First-principles data

At the r²SCAN+D4 level, BiAlSe3 in Ama2 shows a mean atomic volume of 29.4 A^3/atom.
Experiment gives SrCaPb (Pnma) a volume of 35.84 Å³/atom (diffraction). According to DFT-r2SCAN, orthorhombic SrCaPb in Pnma has a mean atomic volume of 35.7 A^3/atom.